Calculated properties

According to PBEsol, WPtPd in Imm2 (-3.6% biaxial strain in the (001) plane) has a lattice parameter a of 2.657 Å, a b-axis length of 3.780 Å, a unit-cell edge length c of 8.458 Å, a ρ of 18.98 g/cm³, an average nearest-neighbor distance of 2.657 Å and a shortest W–neighbor distance in the first coordination shell of 2.657 Å.

At the PBEsol level, Cu2GaAlO4 in P-3m1 shows a formation energy of -1.8 eV/atom.

According to PBEsol, RuPt in P4/mmm, no. 123 (remark: without LO-TO splitting) has a highest-frequency Γ mode without LO–TO splitting of 212 cm-1.

According to LDA, ScBiFe₂O₆ in R3, no. 146 (↑↓↑↓ spin stacking of (0001) planes) has a largest local spin magnetic moment μ_spin of 3.313 μ_B and an energy relative to the ferromagnetically initialized state of -14.48 meV per Fe atom.

At the LDA level, HfZr₂S₆ in P3̄m1, no. 164 shows a cell volume per atom of 18 Å^3/atom.

At the SCAN level, a two-dimensional (2D) nanosheet of SnSSe (under an in-plane biaxial strain of +1%) shows an E(ε) − E(0) of 2.009 meV per atom and an avg. in-plane σ2D (tension > 0) of 0.870 N/m.

According to r2SCAN, NaZn₂ in P6/mmm, no. 191 has a lowest optical phonon frequency at Γ (imaginary shown as negative) of 86.27 cm-1.

At the r2SCAN level, Co₂PtNi₂ in R3m, no. 160 shows a computed E_gap of 0.0 eV.

At the PBE level, CuCo5Te8 in F-43m (remark: doubtful: it includes the strain energy of another functional's geometry) shows a formation energy of -0.1 eV/atom.

At the PET-OMat-S (machine-learned potential) level, GaAlPBi in P1, no. 1 shows a cell volume per atom of 27 Å^3/atom.

At the LDA level, CuP₂ in P2₁/c, no. 14 (remark: doubtful) shows an electron effective mass m* of 0.36 mₑ.

According to PBE0@PBE, ordered Ge₀.₅Si₀.₅O₂ in I4̄, no. 82 (under uniaxial strain of -3% in the [100] direction) has a computed minimum direct band gap of 7.396 eV.

According to PET-OMat-S (machine-learned potential), Sn5Ge5Si6 in Cm (+0.75% biaxial strain in the (001) plane) has a cell volume per atom of 26 Å^3/atom.

At the CHGNet 0.3.0 (machine-learned potential) level, Zr₄Al₃ in P6/mmm, no. 191 (-2.4% biaxial strain parallel to (0001)) shows a cell volume per atom of 19 Å^3/atom.

At the r2SCAN level, zinc-blende AlP shows an electron effective mass m* of 0.32 mₑ.

At the PBEsol level, ordered Sc₀.₅Al₀.₅N in Cm, no. 8 (-1.5% biaxial strain parallel to (010)) shows a reciprocal of the direction-averaged inverse hole effective mass of 2.788 mₑ.

According to PET-OMat-S+D3(BJ) (machine-learned potential), InGa₅As₃Bi₃ in P3m1, no. 156 has a lowest optical phonon frequency at Γ (imaginary shown as negative) of 19.99 cm-1.

Experimentally, ZrGeTe (P4/nmm) has a volume of 21.42 Å³/atom (diffraction). At the r2SCAN level, ZrGeTe in P4/nmm shows a cell volume per atom of 24 Å^3/atom.

Experimentally, GaN (F-43m) has a Knoop hardness of 1830 kgf/mm² (zincblende). Experimentally, GaN (F-43m) has a Young's modulus of 293 GPa (film, Berkovich nanoindentation). Experimentally, GaN (P63mc) has a Poisson's ratio of 0.18 (single crystal, 298 K). Experimentally, GaN (hexagonal, P63mc) has a shear modulus of 121 GPa (Voigt average of measured single-crystal stiffnesses). According to PBEsol, zinc-blende GaN in F-43m has a Hill shear modulus of 106.9 GPa, an isotropic Young's modulus in the Voigt–Reuss–Hill (VRH) scheme of 269.7 GPa, a ΔE relative to the WZ phase of 5.84 meV per atom, a VRH Poisson's ratio of 0.261 and an empirically predicted hardness HV of 16.14 GPa.

At the PBE level, CuFeCoAu in Pmm2, no. 25 shows a net magnetization of 1.2 Bohr magnetons per atom.

At the PBE+D3(BJ) level, NaSn₂ in Fmmm, no. 69 shows an electronic density of states near the Fermi level (within about 0.2 eV) of 0.437 states/eV per atom, an average Fermi velocity of 9.387 10⁵ m/s and a relative energy vs. the I4/mmm polymorph of 4.77 meV per atom.

At the r2SCAN level, LuBa₂Cu₃O₆ in P4/mmm, no. 123 (under uniaxial strain of +2.4% in the [001] direction) (remark: doubtful) shows an electronic density of states near the Fermi level (within about 0.4 eV) of 0.227 states/eV per atom.

At the r²SCAN+D3(BJ) level, CsCdClI₂ in Pmmm, no. 47 (-0.5% biaxial strain parallel to (010)) shows a computed minimum direct band gap of 2.174 eV.

According to r2SCAN, TaRuCo₂ in P4/mmm, no. 123 has an electronic density of states near the Fermi level (within about 0.2 eV) of 0.893 states/eV per atom and an average Fermi velocity of 3.490 10⁵ m/s.